How well do first-principles methods describe Y2OS2 (P21/c)?

Volume: calculated: HSE 19.14 Å³/atom; r²SCAN 19.32 Å³/atom; GGA-PBE 19.46 Å³/atom; r²SCAN+rVV10 19.12 Å³/atom; SevenNet-0 (machine-learned potential) 19.6 Å³/atom; r²SCAN+D4 19.15 Å³/atom; GGA-PBEsol 18.65 Å³/atom | measured: 19.20 Å³/atom (293 K, diffraction)